Simulation summary

PBEsol run on cubic PbZrO3 (Pm-3m) finished: volume = 14.2 Å³ per atom [observed: PbZrO3 (Pbam): volume 14.27 Å³/atom (100 K, diffraction)]